First-principles data

[HSE06, with r²SCAN's spin-orbit correction] InAl4Bi2Sb3 (C2): theoretical band gap in the photodiode = 1.04 eV
[r²SCAN] Mg4B4O (#164): formation energy = -0.72 eV/atom
[r²SCAN] K3Y2ScS6 (#5): density = 2.95 g/cm³, cohesive energy = 4.84 eV/atom
[r²SCAN] ScPtAl (#62), (112) face: work function = 4.12 eV
[PBEsol] TaSi2 (#139): formation energy = -0.51 eV/atom; vs experiment: TaSi2 (P6222): formation enthalpy -28 kcal/mol (298 K)
[r²SCAN] ordered Sr0.5Ca0.5ZnO2 (#14): net magnetic moment = 0.00 μB/atom
[r²SCAN+U] Sr6PbFe4O10Br4Cl2 (#115): shear modulus = 18 GPa, Young's modulus = 48 GPa
[r²SCAN] Ta6Si2O11 (P-3m1): shear modulus = 127 GPa, Young's modulus = 323 GPa
[r²SCAN+rVV10] ordered AgI0.5Br0.5 (#122): theoretical least direct gap = 1.58 eV
[r²SCAN] V7Fe17Ga4Al4 (I4/mmm): shear modulus = 98 GPa, Young's modulus = 242 GPa
[r²SCAN+U] ordered Cd0.5Zn1.5Ni2PdPtO8 (#25): shear modulus = 54 GPa, Young's modulus = 148 GPa
[PBEsol] KNa8V3O3S9 (#4): net magnetic moment = 0.00 μB/atom
[r²SCAN] Y2Bi4O8Te (#123): volume = 19.4 Å³/atom
[r²SCAN+rVV10] tetragonal GeS2 (#122): volume = 23.3 Å³/atom; vs experiment: volume 22.88 Å³/atom (diffraction)
[r²SCAN+rVV10] AlGe8As (R3m), (11-20) surface: surface energy = 1.27 J/m2
[r²SCANh] LiGaTiO4 (Imma): volume = 9.8 Å³/atom